Simulation summary

Formula & Space group & experiment & Method & Result \\
\hline
CeMnPuO$_{6}$ & P4$_{2}$nm, #102 & - & r²SCAN+U shifted to the HSE06 gap & refractive index at long wavelengths 2.28; electronic permittivity 5.18; refractive index at 589 nm 2.42; birefringence at long wavelengths 0.363; birefringence at 589 nm 0.416; onset of direct absorption at 1 per μm 2.48 eV \\
LaAu$_{3}$F$_{12}$ & R$\bar{3}$c, #167 & - & r²SCAN shifted to the HSE06 gap & refractive index at long wavelengths 1.63; electronic permittivity 2.67; refractive index at 589 nm 1.66; birefringence at long wavelengths 0.147; birefringence at 589 nm 0.159; Abbe number 41 \\
CsTlO$_{2}$ & R$\bar{3}$m, #166 & - & r²SCAN shifted to the HSE06 gap & refractive index at long wavelengths 2.21; electronic permittivity 4.90; refractive index at 589 nm 2.37; birefringence at long wavelengths 0.130; birefringence at 589 nm 0.109; onset of direct absorption at 1 per μm 2.40 eV \\
UAs$_{2}$O$_{6}$ & C2/m, #12 & - & r²SCAN+rVV10 shifted to the HSE06 gap & refractive index at long wavelengths 2.12; electronic permittivity 4.49; refractive index at 589 nm 2.18; birefringence at long wavelengths 0.211; birefringence at 589 nm 0.237; Abbe number 22 \\
Li$_{2}$ErTmS$_{4}$ & P2/m, #10 & - & r²SCAN shifted to the HSE06 gap & refractive index at long wavelengths 2.32; electronic permittivity 5.38; refractive index at 589 nm 2.43; birefringence at long wavelengths 0.095; birefringence at 589 nm 0.117; Abbe number 16 \\
Cs$_{2}$WCl$_{4}$F$_{2}$ & C2/m, #12 & - & r²SCAN+U+rVV10 shifted to the HSE06 gap & refractive index at long wavelengths 1.80; electronic permittivity 3.23; refractive index at 589 nm 1.84; birefringence at long wavelengths 0.127; birefringence at 589 nm 0.153; onset of direct absorption at 1 per μm 3.53 eV \\
C12H11ClN4O2 & P-1 & - & r²SCAN+rVV10 shifted to the HSE06 gap & refractive index at long wavelengths 1.81; electronic permittivity 3.28; refractive index at 589 nm 1.88; birefringence at long wavelengths 0.578; birefringence at 589 nm 0.706; Abbe number 13 \\
Sr$_{8}$PtSi$_{2}$O$_{14}$ & C2, #5 & - & r²SCAN shifted to the HSE06 gap & refractive index at long wavelengths 1.84; electronic permittivity 3.39; refractive index at 589 nm 1.87; birefringence at long wavelengths 0.051; birefringence at 589 nm 0.054; Abbe number 39 \\
K$_{2}$PbVCl$_{6}$ & P$\bar{1}$, #2 & - & r²SCAN+U+rVV10 shifted to the HSE06 gap & refractive index at long wavelengths 1.81; electronic permittivity 3.28; refractive index at 589 nm 1.85; birefringence at long wavelengths 0.027; birefringence at 589 nm 0.028; Abbe number 25 \\
KAsF$_{6}$ & R$\bar{3}$, #148 & - & r²SCAN shifted to the HSE06 gap & refractive index at long wavelengths 1.41; electronic permittivity 1.99; refractive index at 589 nm 1.42; birefringence at long wavelengths 0.008; birefringence at 589 nm 0.008; Abbe number 110 \\
C$_{2}$H$_{6}$N$_{2}$O & P2$_{1}$2$_{1}$2$_{1}$, #19 & - & r²SCAN+rVV10 shifted to the HSE06 gap & refractive index at long wavelengths 1.63; electronic permittivity 2.66; refractive index at 589 nm 1.65; birefringence at long wavelengths 0.053; birefringence at 589 nm 0.062; Abbe number 42 \\
BaSr3Ti4O12 & I4mm & - & r²SCAN shifted to the HSE06 gap & refractive index at long wavelengths 2.22; electronic permittivity 4.93; refractive index at 589 nm 2.30; birefringence at long wavelengths 0.025; birefringence at 589 nm 0.037; Abbe number 20 \\
UO$_{2}$(C$_{2}$O$_{4}$)·3H$_{2}$O & P2$_{1}$/c, #14 & - & r²SCAN+rVV10 shifted to the HSE06 gap & refractive index at long wavelengths 1.61; electronic permittivity 2.58; refractive index at 589 nm 1.63; birefringence at long wavelengths 0.120; birefringence at 589 nm 0.135; Abbe number 36 \\
TlPm(SO$_{4}$)$_{2}$ & C2/m, #12 & - & r²SCAN shifted to the HSE06 gap & refractive index at long wavelengths 1.64; electronic permittivity 2.67; refractive index at 589 nm 1.65; birefringence at long wavelengths 0.028; birefringence at 589 nm 0.029; Abbe number 51 \\
K$_{2}$Ac$_{2}$Hf$_{3}$O$_{10}$ & I4/mmm, #139 & - & r²SCAN shifted to the HSE06 gap & refractive index at long wavelengths 1.92; electronic permittivity 3.68; refractive index at 589 nm 1.95; birefringence at long wavelengths 0.034; birefringence at 589 nm 0.035; Abbe number 47 \\
TlNiTcF$_{6}$ & Imma, #74 & - & r²SCAN+U shifted to the HSE06 gap & refractive index at long wavelengths 1.70; electronic permittivity 2.89; refractive index at 589 nm 1.75; birefringence at long wavelengths 0.077; birefringence at 589 nm 0.122; onset of direct absorption at 1 per μm 2.67 eV \\
C$_{15}$H$_{10}$KNO$_{5}$ & P2$_{1}$, #4 & - & r²SCAN+rVV10 shifted to the HSE06 gap & refractive index at long wavelengths 1.85; electronic permittivity 3.44; refractive index at 589 nm 1.95; birefringence at long wavelengths 0.452; birefringence at 589 nm 0.555; Abbe number 10 \\
K3Sr2PaTe6 & C2/m & - & r²SCAN shifted to the HSE06 gap + spin-orbit coupling & refractive index at long wavelengths 2.32; electronic permittivity 5.37; refractive index at 589 nm 2.65; birefringence at long wavelengths 0.084; birefringence at 589 nm 0.183; onset of direct absorption at 1 per μm 2.15 eV \\
Ca$_{2}$GaAlO$_{5}$ & Ima2, #46 & - & r²SCAN shifted to the HSE06 gap & refractive index at long wavelengths 1.80; electronic permittivity 3.24; refractive index at 589 nm 1.82; birefringence at long wavelengths 0.050; birefringence at 589 nm 0.053; Abbe number 49 \\
Pb$_{2}$YPaS$_{6}$ & R3, #146 & - & r²SCAN+rVV10 shifted to the HSE06 gap & refractive index at long wavelengths 2.63; electronic permittivity 6.90; refractive index at 589 nm 2.83; birefringence at long wavelengths 0.083; birefringence at 589 nm 0.099; Abbe number 9.3 \\
Rb$_{2}$GeSe$_{3}$ & C2/m, #12 & - & r²SCAN+rVV10 shifted to the HSE06 gap & refractive index at long wavelengths 2.08; electronic permittivity 4.34; refractive index at 589 nm 2.20; birefringence at long wavelengths 0.118; birefringence at 589 nm 0.131; onset of direct absorption at 1 per μm 2.82 eV \\
KYMnSe$_{3}$ & Cmcm, #63 & - & r²SCAN+rVV10 shifted to the HSE06 gap & refractive index at long wavelengths 2.30; electronic permittivity 5.28; refractive index at 589 nm 2.45; birefringence at long wavelengths 0.182; birefringence at 589 nm 0.262; Abbe number 10 \\
CaHAt & P4/nmm, #129 & - & r²SCAN shifted to the HSE06 gap + spin-orbit coupling & refractive index at long wavelengths 2.24; electronic permittivity 5.03; refractive index at 589 nm 2.38; birefringence at long wavelengths 0.012; birefringence at 589 nm 0.006; Abbe number 12 \\
Rb2Ni2TeO6 & C2/m & - & r²SCAN+U shifted to the HSE06 gap & refractive index at long wavelengths 1.83; electronic permittivity 3.34; refractive index at 589 nm 1.86; birefringence at long wavelengths 0.085; birefringence at 589 nm 0.094; Abbe number 37 \\
GdO(IO$_{3}$) & Pca2$_{1}$, #29 & - & r²SCAN+rVV10 shifted to the HSE06 gap & refractive index at long wavelengths 2.10; electronic permittivity 4.40; refractive index at 589 nm 2.15; birefringence at long wavelengths 0.053; birefringence at 589 nm 0.061; Abbe number 28 \\
RbAgO$_{2}$ & Cmcm, #63 & - & r²SCAN shifted to the HSE06 gap & refractive index at long wavelengths 1.96; electronic permittivity 3.84; refractive index at 589 nm 2.07; birefringence at long wavelengths 0.641; birefringence at 589 nm 0.782; Abbe number 11 \\
Na2Ca2IrO6 & C2/m & - & r²SCAN shifted to the HSE06 gap & refractive index at long wavelengths 2.08; electronic permittivity 4.32; refractive index at 589 nm 2.31; birefringence at long wavelengths 0.157; birefringence at 589 nm 0.251; onset of direct absorption at 1 per μm 2.41 eV \\
Ba2CrMoO6 & I4/mmm & - & r²SCAN+U shifted to the HSE06 gap & refractive index at long wavelengths 2.42; electronic permittivity 5.87; refractive index at 589 nm 2.62; birefringence at long wavelengths 0.130; birefringence at 589 nm 0.223; onset of direct absorption at 1 per μm 2.85 eV \\
CuO & P4$_{2}$/mmc, #131 & CuO (C2/c): refractive index 2.634 (at 589 nm), electronic permittivity 6.45 (polycrystal, ellipsometry); CuO (tenorite, C2/c): size of the birefringence 0.54 (single crystal) & r²SCAN shifted to the HSE06 gap & refractive index at long wavelengths 2.52; electronic permittivity 6.35; refractive index at 589 nm 2.76; birefringence at long wavelengths 0.326; birefringence at 589 nm 0.404; Abbe number 6.8 \\
Rb$_{3}$VSe$_{4}$ & I$\bar{4}$3m, #217 & - & r²SCAN+rVV10 shifted to the HSE06 gap & refractive index at long wavelengths 2.23; electronic permittivity 4.96; refractive index at 589 nm 2.74; onset of direct absorption at 1 per μm 2.11 eV; calculated onset above band gap 0.00 eV; onset of direct absorption at 10 per μm 2.44 eV \\
K$_{2}$CdP$_{2}$O$_{6}$ & C2/m, #12 & - & r²SCAN shifted to the HSE06 gap & refractive index at long wavelengths 1.69; electronic permittivity 2.85; refractive index at 589 nm 1.71; birefringence at long wavelengths 0.015; birefringence at 589 nm 0.021; Abbe number 51 \\
CeZnPN & R$\bar{3}$m, #166 & - & r²SCAN shifted to the HSE06 gap & refractive index at long wavelengths 3.60; electronic permittivity 13.0; refractive index at 589 nm 4.74; birefringence at long wavelengths 0.271; birefringence at 589 nm 0.807; onset of direct absorption at 1 per μm 1.42 eV \\